First-principles data

Crystal  Symmetry  Case  Method  Remark  Result  measured
Ni2CrO2(BO3) ludwigite(201) surface  -  -  r2SCAN+U  -  surface energy 1.4 J/m2  -
tetragonal Ba2YAgO4  P4/mmm  -  r2SCAN meta-GGA  -  density 5.51 g/cm³; energy above competing phases 64 meV/atom; cohesive energy 5.41 eV/atom  -
cristobalite-type boron arsenate  I-4  -  PBEsol, with HSE06's band energies  -  weighted electron mobility, the mobility times the density-of-states mass to the power 3/2 41 cm²/(V s); electron mobility along c, where the crystal is tetragonal, trigonal or hexagonal 83 cm²/(V s)  -
tetragonal CaLa2Sb2(110) surface  P4/mbm  -  r2SCAN+rVV10  -  surface energy 1.0 J/m2  -
cubic Ti3GaC4  Pm-3m  wavelength: 532, thickness: 10  GGA-PBEsol  -  least plasma energy over polarisations 4.96 eV; ratio of the second-greatest to the greatest of the three principal plasma energies 1; reflectance at 532 nm 58 %; plasmonic quality −ε1/ε2 at 532 nm 0.08; lightness L* 80; redness a* -3  -
trigonal Sr5Bi2Te2S6  P-3m1  -  HSE06 hybrid DFT  -  theoretical least direct gap 1.77 eV  -
InAl2P3  Cmc21  -  HSE06 hybrid DFT  -  theoretical band gap 2.5 eV  -
tetragonal Cu2BeSiTe4  I-4  -  HSEsol  -  formation energy -0.3 eV/atom  -
Cu3GaTe4  I-42m  (111) surface  r2SCAN+rVV10  -  surface energy 0.6 J/m2  -
tetragonal dihafnium nitride(211) surface  P4_2/mnm  -  r2SCAN meta-GGA  -  surface energy 2.4 J/m2  -
orthorhombic YVO3  Pnma  -  HSEsol, of the electrons alone, at long wavelengths  -  refractive index 2.191; birefringence 0.057  -
Ba4O3  R-3m  -  r2SCAN meta-GGA  -  resistivity at 300 K of a square wire 8 nm wide in r2SCAN, with any correction for spin-orbit coupling 87.7 μΩ cm; Drude lifetime of the electrons at 300 K in r2SCAN, with any correction for spin-orbit coupling 10.4 fs; phonon-limited resistivity at 77 K by Ziman's formula in r2SCAN, with any correction for spin-orbit coupling 14.65 μΩ cm; plasma energy in r2SCAN, with any correction for spin-orbit coupling 2.38 eV; rise of the phonon-limited resistivity with temperature at 300 K in r2SCAN, with any correction for spin-orbit coupling 0.359 % per K; ratio of the highest to the lowest resistivity by direction 3.23  -
LaPt2Si2  P4/nmm  (102) surface  r2SCAN meta-GGA  -  surface energy 1.4 J/m2  -
SrInBi  P4/nmm  -  r2SCAN+rVV10  -  spin polarisation of the current, negative for the minority spin 0.00 %; root-mean-square Fermi velocity 5.55 10⁵ m/s; lowest plasma frequency of any direction 2.93 eV; resistivity times mean free path 33.8 10⁻¹⁶ Ω m²; resistivity times mean free path, along the best axis 32.1 10⁻¹⁶ Ω m²; resistivity times mean free path, along the worst axis 34.7 10⁻¹⁶ Ω m²  -
Sr3VO6  Cmc21  -  r2SCAN meta-GGA  -  largest longitudinal piezoelectric strain coefficient 3.5 pC/N; largest longitudinal piezoelectric stress coefficient 0.36 C/m²; largest transverse coefficient e31,f of a clamped film 0.22 C/m²; hydrostatic piezoelectric coefficient 4.5 pC/N; least principal strain coefficient in a field along the polar axis -0.43 pC/N; largest piezoelectric shear coefficient 4.6 pC/N  -
tetragonal Y4ZnS3  I4/mmm  -  r2SCAN meta-GGA  -  formation energy -1.8 eV/atom  -
orthorhombic Gd3GaO6(110) surface  Cmc2_1  -  r2SCAN meta-GGA  -  surface energy 1.1 J/m2  -
cubic barium zirconate  -  -  HSEsol  -  volume 14 Å³/atom  volume = 14.73 Å³/atom (diffraction)
trirutile iron(II) tantalate(111) surface  -  -  r2SCAN meta-GGA  -  surface energy 1.2 J/m2  -
tetragonal ZrNbN  P4/nmm  -  r2SCAN+DMFT at 600 K with no U on the anions, paramagnetic, from the conductivity under 0.5 eV  -  plasma energy of the conductivity under 0.5 eV by DMFT 5.20 eV  -
In3AsS2  Pmn21  element: S  the Bethe-Salpeter equation for an X-ray absorption spectrum (on r2SCAN's bands)  -  cross-section at the first peak of the S K edge by the Bethe-Salpeter equation 0.27 Mb  -
hexagonal ThMg3  P6_3/mmc  -  r2SCAN meta-GGA  -  density 4.90 g/cm³; energy above competing phases 41 meV/atom; cohesive energy 2.73 eV/atom; states at Fermi level 0.59 per eV per atom  -
Rb4HfO4  P-1  (101) surface  r2SCAN meta-GGA  -  surface energy 0.3 J/m2  -
rhombohedral Rb2Mn3Br8  R-3m  -  r2SCAN+U+rVV10, at 300 K with vibrations  -  volume at 300 K with vibrations by r2SCAN+U 33.48 Å³ per atom  -
rhombohedral Ti2CN  R-3m  -  r2SCAN meta-GGA  -  shear modulus 208 GPa; Young's modulus 501 GPa  Ti2CN (alloy, Fm-3m): Young's modulus = 430 GPa (sound velocity)
tetragonal In4Se  I4/m  -  r2SCAN+rVV10  -  volume 25 Å³/atom  -
hexagonal Nd2Zn6Ge3  P-62m  -  r2SCAN, for the best-conducting or the mean polarisation  above a zero of ε1 at 0.32 eV that is too damped to count  energy of the lowest plasmon for the best-conducting or the mean polarisation 14.35 eV  -
monoclinic ordered PtIn0.5Ga0.5  P2_1/m  -  r2SCAN meta-GGA  -  volume 18 Å³/atom  -
Mg3Zr2O7  Cmcm  -  r2SCAN meta-GGA  -  magnetic moment 0.0 μB/atom  -
monoclinic NaFe3Al9  C2/m  -  r2SCAN meta-GGA  -  magnetic moment 0.4 μB/atom  -
orthorhombic Cu2MnTe3  Imm2  -  r2SCAN, for the best-conducting or the mean polarisation  -  energy of the lowest plasmon for the best-conducting or the mean polarisation 1.92 eV  -
tetragonal MnNi6As  P4/mmm  -  r2SCAN meta-GGA  -  largest atomic moment 3.57 μB; magnetisation 0.91 T; size of the spin polarisation at Fermi level 28 %; lead of parallel spins over the best other order 33 meV per magnetic atom  -